Al2NP in P3m1, -1.5% biaxial strain in the (10-10) plane / MACE-MPA-0 (machine-learned potential) / energy relative to the unstrained cell: 4.722 meV/atom / mean in-plane stress, positive in tension: -3.333 GPa
ilmenite-type magnesium metagermanate, at 2.5 GPa / r²SCAN / hole mass (harmonic mean over directions): 2.021 m_e
NbVO<sub>4</sub> in P-42<sub>1</sub>m, No. 113 / GGA-PBE / formation energy: -2.51 eV/atom
α-scandium, at 3 GPa / GGA-PBE / volume: 23.5 Å³/atom [measured: Sc (P63/mmc) at ambient pressure: volume = 24.97 Å³/atom (diffraction)]
LiRhNiBi in F-43m / MACE-MPA-0 (machine-learned potential) / volume: 15.6 Å³/atom
Zr<sub>5</sub>NbN<sub>6</sub> in C2/m, No. 12 / r²SCAN (remark: doubtful: it includes the strain energy of another functional's geometry) / formation energy: -1.86 eV/atom
SnZrPb<sub>2</sub>O<sub>6</sub> in Amm2, No. 38, -2% biaxial strain in the (100) plane / GGA-PBEsol / volume: 13.8 Å³/atom
Te<sub>4</sub>Se<sub>5</sub> in P1, No. 1, P1 order with 89% unlike pairs / GGA-PBEsol / formation energy: -0.01 eV/atom